{"formula": "anatase hafnium oxide", "sg": "#141", "case": "under biaxial strain of +0.5% in the (001) plane", "xc": "DFT (r2SCAN)", "volume per atom [Å³ per atom]": 13.9, "measured": "unstrained HfO2 (P21/c): volume = 11.53 Å³/atom (diffraction)"}
{"formula": "rhombohedral ordered CdS0.2Se0.8", "sg": "#160", "case": "under biaxial strain of +2% in the (001) plane", "xc": "MACE-MPA-0 (machine-learned potential)", "volume per atom [Å³ per atom]": 30.1}
{"formula": "PdNi3Si4", "sg": "Pm", "case": "-1.5% biaxial strain in the (001) plane", "xc": "PET-OMat-S (machine-learned potential)", "volume per atom [Å³ per atom]": 12.7}
{"formula": "trigonal SnCdSb2", "sg": "#156", "xc": "vdW-DF-C09", "volume per atom [Å³ per atom]": 35.0}